Compound & Space group & Case & measured & Theory & Remark & Result \\
\hline
Ca$_3$BeN$_2$O & P4/mmm, tetragonal & - & - & MACE-MPA-0 (machine-learned potential) & without LO-TO splitting & top optical phonon 1226 cm⁻¹ \\
CsOsF$_6$ & R$\bar{3}$m, rhombohedral & +1% uniaxial strain along [1-100] & - & HSE06 hybrid DFT & - & net moment 0.38 μB per atom \\
Bi$_2$YInO$_6$ & Pc, monoclinic & +2.4% biaxial strain in the (001) plane & - & mBJ & - & calculated band gap 3.90 eV \\
C$_8$H$_{10}$S$_4$ & P2$_1$, monoclinic & - & - & r²SCAN-L & - & calculated band gap 2.02 eV \\
ZnO$_2$ & Pa$\bar{3}$, cubic & +2% uniaxial strain along [110] & - & PET-OMat-S+D3(BJ) (machine-learned potential) & - & volume 10.0 Å³ per atom \\
AlSeCl7 & P1 & - & - & GW (G₀W₀@r²SCAN) & - & calculated band gap 5.57 eV \\
YNb$_2$Al$_4$ & I4/mmm, tetragonal & - & - & DFT (PBEsol) & - & elastic constant C33 196.6 GPa; elastic constant C44 81.27 GPa; Poisson's ratio (Hill average) 0.227; longitudinal speed of sound in a polycrystal 6.710 km/s; transverse speed of sound in a polycrystal 3.990 km/s; elastic Debye temperature 500.1 K \\
tetragonal BaWO$_4$ & - & -1.5% biaxial strain in the (001) plane & - & PET-OMat-S (machine-learned potential) & - & energy relative to the unstrained cell 2.569 meV/atom; mean in-plane stress, positive in tension -1.585 GPa \\
CH$_4$ & I$\bar{4}$3m, cubic & - & - & r²SCAN+D3(BJ) & - & energy of formation -0.28 eV per atom \\
BaCuSeF & P4/nmm, tetragonal & - & - & HSE06 hybrid DFT & - & mean distance to the nearest neighbour 2.582 Å; mean distance from the Ba site to its 4 nearest neighbours 2.626 Å \\
Sn$_3$HfS$_3$Se$_5$ & P3m1, trigonal & +2% biaxial strain in the (0001) plane, other dimensions held & - & r²SCANh & - & calculated band gap 1.58 eV \\
YGa$_3$ & Pm$\bar{3}$m, cubic & - & - & r2SCAN meta-GGA & - & volume 19.1 Å³ per atom \\
ordered Hf$_{0.75}$Zr$_{0.25}$O$_2$ & Amm2, orthorhombic & +3% biaxial strain in the (001) plane & - & HSE06 hybrid DFT & - & calculated smallest direct gap 5.571 eV \\
Zr4ZnCdC2 & P-6m2 & - & - & DFT (PBEsol) & - & volume 17.2 Å³ per atom \\
Au$_2$AlGaSSe$_3$ & P1, triclinic & on the lattice of Ag2AlGaSSe3 & - & DFT (PBEsol) & - & elastic Debye temperature 172.7 K \\
rhombohedral Bi$_2$Te$_3$ & R$\bar{3}$m, rhombohedral & +0.8% uniaxial strain along [0001] & unstrained Bi2Te3 (R-3m): hole mass 0.21 m_e (300 K) & r2SCAN meta-GGA & - & hole mass (harmonic mean over directions) 0.181 m_e \\
Be$_3$ZnTe$_3$S & Ima2, orthorhombic & - & - & HSE12 & - & calculated band gap 2.63 eV \\
WAl$_{12}$ & Im$\bar{3}$, cubic & - & - & DFT-LDA & - & density of states within about 0.4 eV of the Fermi level 0.342 states/eV per atom \\
C$_{16}$H$_{24}$Cl$_2$N$_2$O$_4$ & P$\bar{1}$, triclinic & -2% biaxial strain in the (001) plane & - & HSE06+D3 & - & longest distance from O to its first shell of neighbours 1.259 Å; strain normal to the (001) plane 2.243 % \\
Li2TiBr6 & P-31m & - & - & rev-vdW-DF2 & - & density 3.964 g/cm³; mean distance to the nearest neighbour 2.563 Å; lattice constant a 6.532 Å; lattice constant c 6.136 Å; mean distance from the Ti site to its 6 nearest neighbours 2.528 Å \\
TiIr$_2$ & Pnma, orthorhombic & - & - & DFT (PBEsol) & - & volume 14.3 Å³ per atom \\
Sc₂BiLaO₆ & Pmn2₁, No. 31 & - & - & r2SCAN meta-GGA & - & energy of formation -3.22 eV per atom \\
Hf$_5$Al$_4$ & P6$_3$/mcm, hexagonal & - & - & DFT (PBEsol) & - & lowest optical phonon at the zone centre (negative if imaginary) 43.19 cm⁻¹ \\
Co4AlB & I422 & spins parallel & - & DFT (PBEsol) & - & density of states within about 0.4 eV of the Fermi level 1.159 states/eV per atom; spin polarisation near the Fermi level -51.26 %; largest spin moment on one atom 0.964 μB \\
Ca$_3$Mg$_2$Au$_2$P$_4$ & P$\bar{3}$m1, trigonal & - & - & EV93 & - & reflectance at 589 nm 37.86 %; refractive index at 589 nm 4.072; extinction coefficient at 589 nm 0.697; refractive index at 193 nm 1.224; extinction coefficient at 193 nm 2.000 \\
Co$_5$Al & P4/mmm, tetragonal & - & - & PET-OMat-S (machine-learned potential) & - & volume 11.3 Å³ per atom \\
Rh$_2$GaAs & Pmc2$_1$, orthorhombic & - & - & MACE-MPA-0 (machine-learned potential) & - & shear modulus (Hill average) 51.19 GPa; Young's modulus (Hill average) 136.4 GPa; Poisson's ratio (Hill average) 0.332; longitudinal speed of sound in a polycrystal 4.709 km/s; transverse speed of sound in a polycrystal 2.360 km/s; elastic Debye temperature 313.9 K \\
NaCl-type NpSb & - & - & volume 30.58 Å³/atom (diffraction) & MS-PBEl & - & volume 29.6 Å³ per atom \\
ZrIrAs & P$\bar{4}$3m, cubic & - & - & DFT-LDA & - & density of states within about 0.4 eV of the Fermi level 0.548 states/eV per atom \\
La$_2$PdHgSb$_2$O$_2$ & P$\bar{4}$m2, tetragonal & - & - & BLYP & - & density of states within about 0.2 eV of the Fermi level 0.337 states/eV per atom \\
CdPO$_2$F & P2$_1$/m, monoclinic & - & - & DD-r²SCANH & - & calculated band gap 3.94 eV \\
ScGeNO$_2$ & Imma, orthorhombic & - & - & TM & - & volume 10.1 Å³ per atom \\